Computed values

Compound  Symmetry  System  experiment  Functional  Remark  Result
RuTiO4  Pmn2_1, No. 31  -0.75% uniaxial strain parallel to [001]  -  GGA-PBEsol  -  a-axis lattice constant 3.013 angstrom; unit-cell edge length b 9.109 angstrom; c-axis length 4.529 angstrom; calculated density 5.690 g/cc; avg. NN distance rNN 1.942 angstrom; min. O–1NN distance 1.906 angstrom
AgCdVO4  Pnma  -3.6% uniaxial strain along [001]  -  GGA-PBE  -  elastic strain energy 4.576 meV per atom; stress along the uniaxial loading direction (positive for tension) -2.757 GPa
TaAlO4  P2/c, No. 13  P = 3 GPa  TaAlO4 (alumotantite, Pbcn) at ambient pressure: density = 7.47 g/cm³  GGA-PBEsol  -  calculated density 7.580 g/cc; avg. NN distance rNN 1.892 angstrom; min. NN distance for Al 1.882 angstrom
ordered Hf0.25Zr0.5Ti0.25O2  Pm, No. 6  -1% uniaxial strain parallel to [001]  -  GGA-PBEsol  -  hole effective mass (harmonic mean over directions) 2.529 m0; elastic strain energy 0.277 meV per atom; stress along the uniaxial loading direction (positive for tension) -0.389 GPa
La3Ti2N3O4  I-4m2  -  -  GGA-PBEsol  -  computed Eg 0.93 eV
KCuO  I4/mmm  -  volume = 19.82 Å³/atom (diffraction)  PET-OMAD-S (machine-learned potential)  -  average volume per atom 19.3 Å³ per atom
ordered W0.5Mo0.5O3  -  2D form  -  HSEsol  doubtful  valence band maximum below the vacuum level 9.30 eV
MnFePt6  Fm-3m  -  -  AM05  doubtful: it includes the strain energy of another functional's geometry  formation energy -0.25 eV atom⁻¹